Computed values

Calculations on pyrite-type cobalt diselenide with vdW-DF3-opt2 yield a Co spin magnetic moment ms of 0.07 μB.

With HSEsol, we obtain for cubic Laves phase yttrium dialuminide an a-axis length of 7.811 angstrom. Experimentally, it has a = 7.857 Å.